{"formula": "Co5Ir3", "sg": "Cmm2", "xc": "PET-OMat-S (machine-learned potential)", "V/N [Å3/atom]": 12.3}
{"formula": "Cd2SSe", "sg": "R-3m", "xc": "PBE", "V/N [Å3/atom]": 22.3}
{"formula": "O2Si", "sg": "C2/c", "xc": "PBE", "V/N [Å3/atom]": 15.6, "experiment": "volume = 17.22 Å³/atom (diffraction)"}
{"formula": "Hg2S3SeZn2", "sg": "P3m1", "xc": "MACE-MPA-0 (machine-learned potential)", "V/N [Å3/atom]": 24.4}
{"formula": "GeNi2Si", "sg": "Pmn21", "case": "+1% strain applied along the [100] axis", "xc": "PBE", "V/N [Å3/atom]": 13.0}
{"formula": "GaBN2", "sg": "P3m1", "case": "+1.6% biaxial strain in the (0001) plane", "xc": "PBEsol", "V/N [Å3/atom]": 8.8}
{"formula": "cubic InN", "xc": "PET-MAD-S 1.6 (machine-learned potential)", "V/N [Å3/atom]": 15.6, "experiment": "InN (P63mc): volume = 15.39 Å³/atom (diffraction)"}
{"formula": "ScGaN2", "sg": "R-3m", "xc": "MACE-MPA-0 (machine-learned potential)", "V/N [Å3/atom]": 10.5}